According to HSE06, substitutional Ti on the Sc site in ScInF₄ (space group P1̄) (substitution level 1/6) has a calculated width of the largest electronic gap close to EF of 3.311 eV, a calculated ε(lowest unoccupied) − ε(highest occupied) of 3.311 eV, a total spin moment ms of the cell of 1 Bohr magnetons and a largest local magnetic moment (spin contribution) of 0.768 Bohr magnetons.

At the SOGGA level, Pb substituting for Ag in AgAl6 (space group R-3m) (1 in 4) shows a D(E) averaged from about 0.4 eV below to about 0.4 eV above EF of 0.362 states/eV per atom.

At the HSE06 level, a (111) slab of dinickel boride (space group Fm3̄m) (film thickness 8.3 Å) shows a D(E) averaged from about 0.2 eV below to about 0.2 eV above EF of 0.122 states/eV per atom.

At the SG4 level, VCoNi (space group Imm2) shows a D(E) averaged from about 0.4 eV below to about 0.4 eV above EF of 1.369 states/eV per atom.

According to HSE06, a (112̄0) slab of Ti₄SnC₂P (space group P6̄m2) (film thickness 7.9 Å) has a calculated VBM–CBM gap of 0.00 eV.

According to optPBE-vdW, a neutral Ga interstitial in Ga3Al5As8 (space group Cm) (64-atom cell, from the pure elements) (remark: doubtful: it includes the strain energy of another functional's geometry) has a formation energy of 3.01 eV.

At the HSE06 level, a (101̄1) slab of AgCu₈ (space group R3̄) (film thickness 3.8 Å) (remark: doubtful: it includes the strain energy of another functional's geometry) shows a surface energy γ of 1.50 J/m^2.

According to TM, UAsS (space group P4/nmm) has a net spin moment of 0.80 μB/atom. When it is measured, the saturation moment per atom is 0.39 μB (4.2 K, spontaneous moment from easy-axis magnetisation).

According to PBEsol, a neutral C interstitial in ZrOsAs (space group P31m) (27-atom cell, from the pure elements) has a formation energy of 1.03 eV.

At the optB88-vdW level, Ba substituting for Rb in RbF2 (space group I4/mmm) (1 in 8) (remark: doubtful: it includes the strain energy of another functional's geometry) shows a substitution energy E_sub of -6.11 eV.

At the HLE17 level, a (101) slab of CaSnS₂ (space group P4/nmm) (film thickness 7.6 Å) shows a CBM depth below vacuum of 4.39 eV.

According to r²SCAN+rVV10, substitutional Zn on the Al site (site 1 of 5) in ordered AlP₀.₂Sb₀.₈ (space group R3m) (substitution level 1/20) has a calculated width of the largest electronic gap close to EF of 1.002 eV and a calculated ε(lowest unoccupied) − ε(highest occupied) of 0.000 eV.

According to r²SCAN+SOC, a neutral Ag vacancy in Au5Ag4 (space group I4/mmm) (27-atom cell) has a D(E) averaged from about 0.4 eV below to about 0.4 eV above EF of 0.249 states/eV per atom.

According to r²SCAN+SOC, a (112̄0) slab of La₂Sc₃ (space group R3̄m) (film thickness 5.1 Å) (remark: doubtful: it includes the strain energy of another functional's geometry) has a surface energy γ of 1.08 J/m^2.

According to MACE-MPA-0 (machine-learned potential), a (110) slab of Y₈FeGa₂ (space group C2/m) (film thickness 9.5 Å) has a surface energy γ of 0.91 J/m^2.

According to HISS, a (010) slab of aluminum antimonide (space group Cm) (film thickness 6.4 Å) has a calculated VBM–CBM gap of 0.00 eV. In experiments on bulk AlSb (phase not stated), the band gap is 1.65 eV (77 K, indirect).

At the r2SCAN level, a (010) slab of Rb₂SnZn₂Te₄ (space group C2/m) (film thickness 4.4 Å) shows a CBM depth below vacuum of 2.78 eV.

According to mBEEF, Pt₂Pd₁₃ (space group P1̄) has a D(E) averaged from about 0.4 eV below to about 0.4 eV above EF of 1.632 states/eV per atom.

At the r2SCAN level, a (101̄0) thin film of Ti₆Bi₂P (thickness ≈ 12 Å, indices referred to the ordered cell) shows an electron work function of 3.99 eV.

At the HSE06 level, MnAl5 (space group P6322) shows a calculated VBM–CBM gap of 0.00 eV.

At the r2SCAN level, Cu substituting for Fe (13-fold site) in Fe2Si (space group P-62m) (1 in 18) shows a lattice parameter along the a axis of 6.364 Å, a unit cell dimension c of 2.958 Å, a ⟨dNN⟩ (dopant site, 13-fold coordination) of 2.617 Å and a volumetric strain based on volume per atom of 0.038 %.

According to r2SCAN, Ni₂Ag₂Cu₂Al₉ (space group P3m1) has a D(E) averaged from about 0.4 eV below to about 0.4 eV above EF of 0.221 states/eV per atom.

According to GFN1-xTB (tight binding), Si₅CGe₄ (space group P1) has a D(E) averaged from about 0.4 eV below to about 0.4 eV above EF of 0.074 states/eV per atom.

At the HSE06 level, AgCd₂GaS₄ (space group I4̄2m) shows a formation energy of -0.72 eV atom⁻¹.

According to r²SCAN+D3(BJ)-ATM, substitutional Nb on the Hf site (site 1 of 3) in Hf₃VS₈ (space group P2/m) (substitution level 1/6) (remark: doubtful: it includes the strain energy of another functional's geometry) has a substitution energy E_sub of 2.00 eV.

At the r²SCAN+rVV10 level, Sb substituting for Nb in LiNbO2 (space group P63/mmc) (1 in 8) shows a substitution energy E_sub of 6.74 eV.

According to PBEsol, a (101̄0) slab of HfCu₂Al (space group P6₃/mmc) (film thickness 3.6 Å) has an electron work function of 3.83 eV.

According to rVV10, a neutral interstitial O atom in ordered Sn₀.₅Ge₀.₅Se (space group P2₁/c) (32-atom cell, μi = μi(pure element)) has a formation energy of -1.02 eV.

At the LDA level, a two-dimensional crystal of Si₂Te (space group Cmcm) (layer count 1) shows a D(E) averaged from about 0.2 eV below to about 0.2 eV above EF of 0.139 states/eV per atom.

According to r2SCAN, the (100) surface of Fe2Pt4Pd3 (space group C2/m) (8.2 Å film) has a net spin moment of 1.02 μB/atom.

At the GAM level, a (110) slab of ordered MgS₀.₅Se₀.₅ (space group I4̄2d) (film thickness 10.2 Å) shows a VBM depth below vacuum of 5.89 eV.

At the r2SCAN level, a (110) slab of Hf₅MnRh₄ (space group P4/mmm) (film thickness 4.5 Å) shows a net spin moment of 0.27 μB/atom.